At the SCAN level, the Ga2AlAsSb2(11-20) surface (space group P3m1, trigonal) (4.2 Å thin film) shows an electron affinity of 3.73 eV.
According to PW91, the alpha-quartz SiO2(0001) surface (7.3 Å thin film) has an electron affinity of 4.85 eV. In the lab, SiO2 (amorphous) shows an electron affinity of 0.9 eV (298 K).
At the PBE+SOC level, an atomically thin sheet of GeBi2Te4 (space group R-3m, rhombohedral) (1 ML) shows an electron affinity of 4.63 eV.
According to GGA-PBEsol, the β-Ge3N4(0001) surface (space group P63/m, hexagonal) (7.7 Å thin film) has an electron affinity of 5.14 eV.
According to LDA, the GeSiN2O(001) surface (space group P21, monoclinic) (14.4 Å thin film) has an electron affinity of 4.03 eV.
At the RPBE level, the (110) face of rutile (TiO2) (12.9 Å thin film) shows an electron affinity of 5.03 eV. Measurements on TiO2 (rutile, P42/mnm) find an electron affinity of 4 eV (single crystal, derived from Au barrier height, assuming effective mass 9 m0, Au Schottky barrier).
At the HSE06@PBE level, the ferroelectric LiTaO3(11-20) surface (5.1 Å thin film) shows an electron affinity of 1.84 eV.
According to LDA, the KGaF4(100) surface (space group I-4m2, tetragonal) (3.7 Å thin film) has an electron affinity of 3.91 eV.
At the LDA level, an atomically thin sheet of CdI2-type PtSe2 (2 ML) shows an electron affinity of 4.84 eV.
At the PBE+D3(BJ) level, an atomically thin sheet of 3R-MoSe2 (space group R3m, rhombohedral) (5 ML) (remark: doubtful) shows an electron affinity of 4.23 eV.
According to PBE+D3, an atomically thin sheet of InGaS2 (space group P63mc, hexagonal) (3 ML) (remark: doubtful) has an electron affinity of 5.10 eV.
According to PBE+D2, an atomically thin sheet of As2O3 (space group Fdd2, orthorhombic) (2 ML) has an electron affinity of 2.37 eV.
According to r²SCAN, the (010) surface of SnSiO4 (space group Cmmm) (9.8 Å film) has an electron affinity of 5.64 eV.
At the HSE level, the (001) face of altaite (PbTe) (19.3 Å thin film) shows an electron affinity of 3.49 eV. In the lab, PbTe (Fm-3m) shows an electron affinity of 4.6 eV (photoemission).
At the GGA-PBEsol level, the CdZnO2(11-20) surface (space group R3m, rhombohedral) (10.1 Å thin film) shows an electron affinity of 5.07 eV.
At the GGA-PBE level, the Ca3BN3(110) surface (space group P4/mmm, tetragonal) (5.0 Å thin film) shows an electron affinity of 1.29 eV.
According to LDA, a S-on-Se substitution in a sheet of Al2TeSe (substituted fraction x = 1/12) (remark: doubtful) has an electron affinity of 3.97 eV.
At the WC level, the (10-11) surface of R8 Si (space group R-3) (5.8 Å film, hydrogen-capped) shows an electron affinity of 3.55 eV.
At the rev-vdW-DF2 level, a sheet of SnBiSbTe4 (space group R3m) (2 layers) (remark: doubtful) shows an electron affinity of 4.61 eV.
According to GGA-PBE, the Ta2O5(010) surface (space group Pmmn, orthorhombic) (6.5 Å thin film) has an electron affinity of 3.58 eV. Experiment gives Ta2O5 (phase not stated) an electron affinity of 3.3 eV.
At the r²SCAN level, the In4GaSb5(11-20) surface (space group R3m, rhombohedral) (4.6 Å thin film) shows an electron affinity of 3.79 eV.
At the GGA-PBEsol level, the fergusonite YTaO4(010) surface (space group C2/c, monoclinic) (16.6 Å thin film) shows an electron affinity of 3.52 eV.
According to MS2, an atomically thin sheet of HfZrSn2S8 (space group Pm, monoclinic) (2 ML) has an electron affinity of 5.31 eV.
At the HSE06@PBE level, an atomically thin sheet of WMoS2Se2 (space group Cm, monoclinic) (2 ML) (remark: doubtful) shows an electron affinity of 3.71 eV.